DFT results

Crystal	Symmetry	System	Theory	Remark	Volume per atom [Å³ per atom]	experimental value
Sr2Ru4Si2AsP	Amm2	-3% uniaxial strain along [010]	r2SCAN+D3(BJ)	-	17.7	-
AlPS4 (aluminum thiophosphate)	I-4	-	PBEsol	-	21.9	AlPS4 (P222): volume = 23.99 Å³/atom (diffraction)
AgAlGeS4	I-4	-	HSE06	-	23.0	-
Ir6Cu3MgZn2	Cmm2	-	r²SCAN	-	13.7	-
TiMo2TaSi4	Pmm2	uniaxial strain ε = +1.5% along [010]	HISS	-	14.6	-
Ta2Ru2VN5	P-6m2	-	r²SCAN	-	10.2	-
SnGe4	Imma	+2.4% equibiaxial strain in (100)	HSE06	-	26.2	-
YbHgSn	P63mc	-	HSE03	-	26.6	-
Mn3FeAg2Al6	I4mm	-	r²SCAN	doubtful: the cell isn't fully relaxed	14.1	-
Hg3BiClI2	Pm	-	B1WC	-	36.2	-
GeSiC2	P-6m2	at a pressure of 4.5 GPa	LDA	-	13.0	-
ferroelectric orthorhombic hafnia	-	-	r²SCAN	-	11.1	HfO2 (P21/c): volume = 11.53 Å³/atom (diffraction)
AuAg4	I4/m	at 10 GPa	EAM (force field)	-	15.7	-
GeS2 (germanium disulfide)	I-42d	+2.4% equibiaxial strain in (110)	HISS	-	24.6	unstrained GeS2 (I-42d): volume = 22.88 Å³/atom (diffraction)
BeNa2I3Br	Cm	-	PBEsol	-	33.8	-
Ti2Co3NiAl6	I4mm	at 6 GPa	OFR2	-	12.4	-
ScBiAl2O6	R3	-	PBEsol	-	10.4	-
La2Pd2GeAs	P-6m2	at 2 GPa	vdW-DF-cx	-	21.9	-
AuCu4	I4/m	-	AM05	-	12.5	-
BaAg2Sn3	P6/mmm	-	HSEsol	-	26.0	-
LuNbO4 (lutetium niobate)	C2/m	-	PBEsol	-	14.6	-
RbPCl6	C2/m	-	vdW-DF2	doubtful: it relaxed to a cell whose proportions differ from the given one's by over 8%	28.8	-
HfNbSi2C4	P3m1	-0.75% equibiaxial strain in (0001)	mBEEF	-	12.4	-
KAgRbIrH6	F-43m	-	PBEsol	-	13.3	-